Simulation summary

Compound & Space group & Theory & Result & measured \\
\hline
tetragonal LaNi2P2 & I4/mmm, no. 139 & PBEsol & ρ_ab (phonon-limited, 300 K) 28.09 μΩ-cm; phonon-limited resistivity along the c axis at 300 K 17.10 μΩ-cm; total EPC strength λ 0.335; electron mean free path λ (300 K) 7.862 nm & resistivity = 152 μΩ cm (polycrystal, 300 K, four-probe ac) \\
hexagonal Ta2NbCN2 & P-6m2, no. 187 & WC & mean atomic volume 11 Å³/atom & - \\